DFT results

| formula | symmetry | case | functional | remark | result | experimental value |
|---|---|---|---|---|---|---|
| ZnSn | I-4m2 | - | optB88-vdW | without LO-TO splitting | ω_max(Γ) 148 1/cm | - |
| TaVS5 | I4mm | at 1 GPa | DFT (PBE) | - | lattice constant a 6.316 Å; c lattice constant 11.02 Å; volumetric mass density 2.963 g/cm³; mean distance to the closest neighbouring atom 2.227 Å; minimum first-shell coordination distance d_min of Ta 2.252 Å; longest Ta bond length in the first coordination shell 2.350 Å | - |
| CoPt | Pm-3m | - | EAM (force field) | doubtful: the cell is unstable against strain in DFT | bulk modulus 233 GPa | - |
| tetragonal Co3FeNi3Ru | P-4m2 | uniaxially strained by +2% along [100] | DFT (PBE) | - | magnetization M 1.30 μ_B/atom | - |
| 2H-copper indium oxide | - | - | DFT (PBE) | - | computed lowest direct bandgap 0.643 eV | - |
| trigonal GeSSe | P3m1 | - | r²SCAN+D3(BJ) | without LO-TO splitting | ω_max(Γ) 368 1/cm | - |
| tetragonal Al2InN4Sc | I-4 | +2% biaxial strain parallel to (001) | DFT (PBE) | - | lattice constant a 4.820 Å; c lattice constant 8.887 Å; volumetric mass density 4.339 g/cm³; mean distance to the closest neighbouring atom 1.981 Å; minimum first-shell coordination distance d_min of In 2.199 Å; longest In bond length in the first coordination shell 2.199 Å | - |
| BaPbHf2O6 | I-42m | - | DFT (PBE) | doubtful | computed lowest direct bandgap 3.370 eV | - |
| cubic lanthanum zirconate | Fd-3m | uniaxially strained by -2% along [110] | DFT (PBEsol) | - | elastic strain energy 4.309 meV/atom; σ (uniaxial, tension positive) -4.749 GPa | - |
| Al2AsSb | Cm | Cm order with 50% unlike pairs | MACE-MPA-0 (machine-learned potential) | - | GH 27.75 GPa; Young's modulus (Voigt–Reuss–Hill average) 72.22 GPa; maximum zone-centre phonon frequency ω_max of the modelled cell 331.5 1/cm; total energy minus that of the Cm configuration in which 44% of pairs are unlike -0.267 meV/atom; Hill-averaged Poisson ratio 0.301; calculated Vickers hardness (empirical relation) 4.191 GPa | - |
| hexagonal FScSe3Zn2 | P-6m2 | under 8 GPa pressure | r2SCAN meta-GGA | - | atomic volume 16.3 Å³ per atom | - |
| cubic CuNi | Pm-3m | - | DFT (PBE) | - | Fermi velocity averaged over the Fermi surface 2.155 10⁵ m/s; largest atomic spin magnetic moment 0.172 Bohr magnetons | - |
| cubic GaInLiPt | F-43m | in the LiPtAgGa lattice | PET-OMAD-S (machine-learned potential) | without LO-TO splitting | ω_max(Γ) 355 1/cm | - |
| cubic lead titanium oxide | Pm-3m | in the PbZrO3 lattice | DFT (PBE) | doubtful | average electron effective mass 0.79 m₀ | - |
| rhombohedral Co6Nb7 | R-3m | +1.5% biaxial strain parallel to (0001) | PET-MAD-S 1.6 (machine-learned potential) | - | atomic volume 14.5 Å³ per atom | - |
| Hf3Ti2Ga3 | P63/mcm | +2.4% biaxial strain in the (0001) plane, other dimensions held | r2SCAN meta-GGA | - | elastic strain energy 20.77 meV/atom; half-trace of the in-plane stress tensor (compression negative) 7.578 GPa | - |
| Bi4GeSe8Sn | - | sheet | r2SCAN meta-GGA | - | E_f -0.35 eV/atom | - |
| triclinic ClPSi | P1 | uniaxially strained by +0.8% along [001] | r²SCAN+D3(BJ) | doubtful | average electron effective mass 0.84 m₀ | - |
| orthorhombic B2MoTl2 | Imm2 | - | DFT (PBEsol) | - | E_f 0.64 eV/atom | - |
| monoclinic C4MoTaZr2 | C2/m | +1.5% biaxial strain parallel to (100) | r2SCAN meta-GGA | - | atomic volume 12.0 Å³ per atom | - |
| orthorhombic AsGaInSb | Pmm2 | - | MACE-MPA-0 (machine-learned potential) | - | atomic volume 29.8 Å³ per atom | - |
| rock salt titanium monocarbide | Fm-3m | +3% biaxial strain parallel to (111) | GFN1-xTB (tight binding) | - | elastic strain energy 25.45 meV/atom; half-trace of the in-plane stress tensor (compression negative) 13.15 GPa | - |
| trigonal S2SeSn2Te | P3m1 | -2% biaxial strain parallel to (0001) | PBE+D3(BJ) | - | atomic volume 24.6 Å³ per atom | - |
| rhombohedral CoCu2Pt | R3m | - | DFT (PBEsol) | - | magnetization M 0.47 μ_B/atom | - |
| monoclinic Cr4Mo3N8Zr | Cm | uniaxially strained by -1.2% along [010] | PET-OMat-S (machine-learned potential) | - | elastic strain energy 1.503 meV/atom; σ (uniaxial, tension positive) -4.193 GPa | - |
| trigonal Cd2Se2TeZn | P3m1 | - | PBE+D3 | - | directional harmonic mean hole mass ⟨1/mh*⟩⁻¹ 0.160 m₀ | - |
| orthorhombic NbS4Sn | Cmmm | - | SCAN | - | electronic density of states near the Fermi level (within about 0.2 eV) 0.292 states/eV per atom | - |
| trigonal MgO4Zn3 | P3m1 | - | r2SCAN meta-GGA | - | computed lowest direct bandgap 1.704 eV | MgO4Zn3 (alloy, P63mc): band gap 3.83 eV (film, optical absorption) |
| monoclinic BGa7P8 | Pm | - | PET-OMAD-S (machine-learned potential) | - | elastic Debye temperature θD 445.8 K | - |
| orthorhombic GaInPSb | Pmm2 | -1.2% biaxial strain parallel to (100) | DFT (PBE) | - | longest Sb bond length in the first coordination shell 2.789 Å; ε⊥ (normal to the (100) plane) 0.758 % | - |
| Sn3Ge4Si3 | Cm | -1% biaxial strain in the (001) plane | r2SCAN meta-GGA | - | longest Sn bond length in the first coordination shell 2.776 Å; ε⊥ (normal to the (001) plane) 0.616 % | - |
| LaMnO3 | Pm-3m | at 6 GPa | CHGNet 0.3.0 (machine-learned potential) | - | atomic volume 11.9 Å³ per atom | LaMnO3 (Pnma) at ambient pressure: volume 12.12 Å³/atom (diffraction) |